DFT results

| Formula | Space group | System | Functional | Remark | Result | experiment |
|---|---|---|---|---|---|---|
| In2SrS4 | I422 | - | r²SCAN | - | calculated direct gap Eg,dir 2.848 eV | - |
| Au4CaSb2 | R-3m | - | r²SCAN | - | DOS near EF (about ±0.2 eV) 0.203 states/eV per atom | - |
| MoFeIr2 | Pmmm | on the lattice of CrFeIr2 | GGA-PBEsol | - | VRH Poisson's ratio 0.285; polycrystalline longitudinal elastic wave velocity vl 6.333 km s⁻¹; isotropic aggregate VS 3.473 km s⁻¹; Debye temperature from elastic constants 494.4 K | - |
| MnPtCoSn | F-43m | - | GGA-PBEsol | - | DOS near EF (about ±0.2 eV) 0.844 states/eV per atom; avg. Fermi velocity vF 3.102 10⁵ m/s; spin polarization ratio near the Fermi energy -54.19 %; largest local spin magnetic moment μ_spin 3.615 μ_B | - |
| HgTi2Zr2 | Cmmm | - | optB88-vdW | doubtful: it includes the strain energy of another functional's geometry | formation energy per atom -0.12 eV atom⁻¹ | - |
| MgHg4STe4 | Imm2 | - | r²SCAN | - | unit-cell edge length a 4.548 Å; b lattice parameter 4.571 Å; lattice parameter c 31.59 Å; mass density 6.925 g/cc; mean nearest-neighbour distance 2.741 Å | - |
| LaZn3O4 | Pm-3n | - | HSE | - | V/N 12.6 Å³/atom | - |
| Pb2Cu2YBa | P-3m1 | - | r²SCAN | - | V/N 26.4 Å³/atom | - |
| Hf2TaPb3O9 | P-3m1 | - | MACE-MPA-0 (machine-learned potential) | - | GH 61.32 GPa; Young's modulus E in the Hill approximation 163.6 GPa; C11 234.4 GPa; C12 125.0 GPa; C13 128.7 GPa; C33 241.0 GPa | - |
| MnNd2O4 | I4/mmm | on the lattice of Nd2CuO4 | GGA-PBEsol | - | spin polarization ratio near the Fermi energy 69.35 % | - |
| V2MoN | P4/nmm | - | GGA-PBEsol | - | formation energy per atom -0.43 eV atom⁻¹ | - |
| UCs2S4 | I4/mmm | - | r²SCAN | - | mass density 4.433 g/cc; mean nearest-neighbour distance 2.839 Å; unit-cell edge length a 5.223 Å; lattice parameter c 17.36 Å; d_avg (S site to first-shell neighbours) 2.557 Å | - |
| cubic CaSiO3 perovskite | - | -1.5% biaxial strain in the (001) plane | HSE | - | V/N 8.9 Å³/atom | unstrained CaSiO3 (P-1): volume = 12.18 Å³/atom (diffraction) |
| AlGa2ScN4 | Pm | +6.75% shear strain between [100] and [010] | GGA-PBEsol | doubtful | mh* (harmonic average over directions) 1.383 m0 | - |
| Ba2TeSe | P4/mmm | - | LDA | - | calculated Eg 0.57 eV | - |
| AlIn2As2Sb | P-3m1 | -1.5% biaxial strain in the (0001) plane, other dimensions held | HSE | - | calculated Eg 0.00 eV | - |
| Ba2LaTaO6 | C2/m | -1% uniaxial strain along [100] | HSE | - | calculated Eg 5.06 eV | - |
| NiNbTiSi3 | Amm2 | - | MACE-MPA-0 (machine-learned potential) | without LO-TO splitting | highest-frequency Γ mode without LO–TO splitting 438 cm^-1 | - |
| Fe4Co8In3Ga | Pm-3m | - | GGA-PBEsol | - | V/N 12.3 Å³/atom | - |
| AgCu7 | Fm-3m | - | r2SCAN+rVV10 | - | calculated Eg 0.00 eV | - |
| CrNb6 | C2/m | +1% biaxial strain in the (010) plane | PET-MAD-S 1.6 (machine-learned potential) | - | energy difference ΔE with respect to the unstrained lattice 2.283 meV per atom; average in-plane stress (σxx + σyy)/2 (tensile > 0) 2.066 GPa | - |
| In4B2As5Sb | P3m1 | - | GGA-PBEsol | - | GH 21.20 GPa; Young's modulus E in the Hill approximation 56.98 GPa; C11 79.83 GPa; C12 47.60 GPa; C13 41.17 GPa; C33 138.4 GPa | - |
| InAl4As4Sb | I-4m2 | +0.8% biaxial strain in the (001) plane | LAK | - | mh* (harmonic average over directions) 0.253 m0 | - |
| Cd6S5Te | R3 | +1% uniaxial strain along [1-100] | GGA-PBEsol | - | calculated direct gap Eg,dir 0.834 eV | - |